With r²SCAN, we obtain for Co3Fe2O6 (cobalt iron oxide) [Pnnm, orthorhombic] a largest on-site spin moment of 3.910 μB. With HSE06, we obtain for ordered Cs0.5Rb0.5GeCl3 [Pm, monoclinic] (+1.6% uniaxial strain along [100], other dimensions held) a calculated electronic band gap of 4.7 eV. With LDA, we obtain for CoPt2Si6 (cobalt platinum silicide) [Immm, orthorhombic] a density of states within about 0.2 eV of the Fermi energy of 0.181 states/eV per atom. Calculations on zinc-blende GaN [F-43m] with PBE+D2 yield an average high-frequency dielectric constant of 6.165. When GaN (F-43m) is measured, the electronic permittivity is 5.35 (zinc blende, single crystal, 300 K). With PET-MAD-S 1.6 (machine-learned potential), we obtain for ordered PbS0.5Se0.5 [Imma, orthorhombic] a transverse sound velocity vt of the polycrystalline aggregate of 1.785 km/s and a θD from the mean sound velocity of 194.9 K. Calculations on TiSi4C5 [R3m, rhombohedral] with PBE yield a harmonic mean of the directional hole effective masses of 0.784 m_e. Calculations on ordered In0.5Ga0.5Se0.25Te0.75 [Fmm2, orthorhombic] with BLYP (remark: doubtful: it includes the strain energy of another functional's geometry) yield a formation enthalpy of -0.4 eV atom⁻¹. With LAK, we obtain for ordered Ga0.5Al0.5As [P3m1, trigonal] (+1.2% biaxial strain in the (0001) plane) a calculated direct gap Eg,dir of 1.457 eV. Calculations on CaMgGe [F-43m] with r²SCAN yield a lowest optical phonon frequency at Γ (imaginary shown as negative) of 207.2 cm⁻¹. With SCAN, we obtain for intermetallic WMn [Pm-3m, cubic] (remark: not the ground state; doubtful) a net magnetization of 0.6 Bohr magnetons per atom. With MACE-MPA-0 (machine-learned potential), we obtain for InGaPAs [Pmm2] an average volume per atom of 25 Å³/atom. Calculations on SnS [Pnma] (-2% uniaxial strain along [001]) with PBEsol yield an average volume per atom of 23 Å³/atom. In experiments on unstrained SnS (Pnma), the volume is 24.31 Å³/atom (diffraction). With PBE, we obtain for InSc2N3 (indium scandium nitride) [P-3m1, trigonal] an average volume per atom of 12 Å³/atom. With AM05, we obtain for zinc-blende ZnTe an average volume per atom of 28 Å³/atom. In experiments on it, the volume is 28.08 Å³/atom (diffraction). Calculations on CuScO2 [R-3m] (on the lattice of CuInO2) with HSE03+SOC yield a calculated electronic band gap of 3.4 eV. In the lab, unstrained CuScO2 (3-layer polytype, R-3m) shows an optical gap of 3.88 eV (powder, UV-vis absorption spectra). With LDA, we obtain for intermetallic MnCoNi2 [Pmmm, orthorhombic] (-0.75% uniaxial strain along [010]) a calculated electronic band gap of 0.0 eV. With LDA, we obtain for intermetallic Ni3Cu4 [C2/m, monoclinic] (+1.5% uniaxial strain along [010]) a largest on-site spin moment of 0.000 μB. With LAK, we obtain for NbTi3O8 [C2/m] (+2.4% biaxial strain in the (001) plane) a calculated electronic band gap of 0.0 eV. With PBEsol, we obtain for intermetallic NbWMo [P3m1, trigonal] an average volume per atom of 16 Å³/atom. Calculations on cubic perovskite MgTiO3 with PBE yield a formation enthalpy of -2.5 eV atom⁻¹. In experiments on MgTiO3 (R-3), the formation enthalpy is -1571.1 kJ/mol, or -3.2567 eV/atom (298 K). Calculations on Ta2CO [P-6m2, hexagonal] (at 15 GPa) with PBE yield a density of states within about 0.2 eV of the Fermi energy of 0.038 states/eV per atom. Calculations on a nanosheet of InS (indium sulfide) (+0.8% biaxial strain in its plane) with PBE+D3 yield an E_vac − E_CBM of 4.5 eV. With SevenNet-l3i5 (machine-learned potential), we obtain for Gd2NClI2 [P-4m2, tetragonal] a lowest optical phonon frequency at Γ (imaginary shown as negative) of -180.6 cm⁻¹. Calculations on MgZnO2 [R3m] (-3% biaxial strain in the (0001) plane) with rigid-ion Morse (force field) yield an average volume per atom of 11 Å³/atom.